formula; symmetry; system; experiment; theory; remark; result
ZrSi2; Cmcm; -; Young's modulus = 262.82 GPa (293 K), Poisson's ratio = 0.22; MS2; -; "isotropic shear modulus 100 GPa; isotropic Young's modulus 239 GPa; isotropic transverse contraction ratio 0.194; C11 243 GPa; C12 77.4 GPa; C13 90.2 GPa"
AlB2-type VB2; P6/mmm; -; a = 3, c = 3.06 Å (C32); HSE06; -; "a-axis lattice constant 2.976 Å; lattice parameter c 2.979 Å"
chalcopyrite AlAgTe2; -; -; band gap = 2.35 eV (chalcopyrite); PBEsol; -; computed direct gap Eg^dir 1.09 eV
RbAuI3; C2/m; on the r2SCAN+rVV10 structure; -; PBE0; -; computed direct gap Eg^dir 1.48 eV
rock salt NaI; -; -; C44 = 7.33 GPa (single crystal, 300 K); OFR2; -; "C33 38.1 GPa; C44 7.6 GPa; C66 7.6 GPa"
monoclinic perovskite MnBiO3; C2/c, No. 15; -; highest zone-centre phonon = 635 cm⁻¹ (monoclinic distorted perovskite, single crystal, 300 K, Raman); r2SCAN+D4; without LO-TO splitting; highest phonon wavenumber at q = 0 (without LO–TO splitting) 555 1/cm
monoclinic CuCdSe2O6; P2_1/c, No. 14; -; -; RPBE; "it relaxed far from the starting structure; in its own antiferromagnetic order"; magnetization M 0.0 μB/atom
cubic V2FeO4; -; -; a = 8.455 Å (spinel); revPBE; -; a-axis lattice constant 8.473 Å
pyrite-type NiSe2; -; -; Debye temperature = 297 K (calorimetric); rev-vdW-DF2; -; "P-wave velocity 4.74 km/s; transverse sound speed cT 2.49 km/s; ΘD 321 K"
thiospinel Cr2FeS4; -; -; a = 9.992 Å (cubic spinel, 300 K, powder XRD); PBE; -; a-axis lattice constant 9.897 Å
HfAu; P4/nmm; -; -; SCAN; -; cell volume per atom 19 Å3/atom
rock-salt RbF; Fm-3m; on the r2SCAN structure; bulk modulus = 26.2 GPa (NaCl structure, 298 K, adiabatic); RPA; -; K0 30 GPa
lorándite TlAsS2; -; -; -; HSEsol; -; "a-axis lattice constant 6.118 Å; unit-cell parameter b 11.254 Å; lattice parameter c 12.289 Å; angle between the a and c axes 104.62 deg"
tetragonal Pt2Si; -; -; formation enthalpy = -213.4 kJ/mol; r2SCAN; -; formation enthalpy -0.8 eV atom⁻¹
Li2In2SiSe6; Cc; -; -; r2SCAN+D4; -; formation enthalpy -0.9 eV atom⁻¹
Cr3Ir; Pm-3n; -; -; r2SCAN; -; cohesive energy 4.42 eV atom⁻¹
matlockite-type BiOI; -; lattice parameters and atomic positions from r2SCAN+rVV10; band gap = 1.9 eV (tetragonal, powder, UV-vis diffuse reflectance); DD-r2SCANH with spin-orbit coupling; -; computed energy gap 2.2 eV
K2Zn(CN)4; Fd-3m; -; volume = 22.41 Å³/atom (diffraction); PBE; -; cell volume per atom 23 Å3/atom
tetragonal Ag2KSbS4; I-42m, No. 121; lattice parameters and atomic positions from r2SCAN+rVV10; -; HISS; -; computed energy gap 1.8 eV
orthorhombic ZnCs2Ge3Te8; P2_12_12_1, No. 19; -; -; revPBE+D3; -; formation enthalpy -0.3 eV atom⁻¹
CoB; Pnma; -; -; HSE06+D3; -; formation enthalpy -0.1 eV atom⁻¹
Bi6Cu3S10I; Pnma; -; -; BLYP; it relaxed far from the starting structure; formation enthalpy -0.3 eV atom⁻¹
BaFe2Se3; Pnma; -; a = 11.883, b = 5.414, c = 9.141 Å (5 K, diffraction, on the paper's own axes); BEEF-vdW; -; "a-axis lattice constant 12.289 Å; unit-cell parameter b 5.437 Å; lattice parameter c 9.370 Å"
CdCl2-type NiI2; R-3m, No. 166; -; formation enthalpy = -22.4 kcal/mol (298 K); PBE; -; formation enthalpy -0.1 eV atom⁻¹
chalcopyrite CuGaSe2; I-42d; -; band gap = 1.63 eV; AM05; -; computed energy gap 0.2 eV
CaGeO3 perovskite; Pnma, No. 62; -; a = 5.27 Å (single crystal, 295 K, single-crystal XRD, on the paper's own axes); r2SCANh; -; "a-axis lattice constant 5.265 Å; unit-cell parameter b 7.425 Å; lattice parameter c 5.245 Å"
NaLiHSiB3O8; P21/c; -; volume = 9.90 Å³/atom (298 K, diffraction); r2SCANh; -; cell volume per atom 10 Å3/atom
AlB2-type YB2; -; -; -; BEEF-vdW, with its ensemble's spread; -; formation enthalpy -0.6 eV atom⁻¹
MnPSe3; R-3; -; ordered moment = 4.74 μB (for Mn, 4.2 K, neutron powder diffraction); PBE+U; -; μ_spin(Mn) 4.53 μ_B
rutile TiO2; P42/mnm; -; formation enthalpy = -3.26 eV/atom (rutile, 298.15 K); PBEsol; -; formation enthalpy -3.1 eV atom⁻¹
spinel Ni3S4; -; -; volume = 15.10 Å³/atom (diffraction); PBE+D3; D3 may have made this false; cell volume per atom 15 Å3/atom
cubic Pb; Fm-3m, No. 225; -; cohesive energy = 2.03 eV per atom (0 K); r2SCAN; -; cohesive energy 2.81 eV atom⁻¹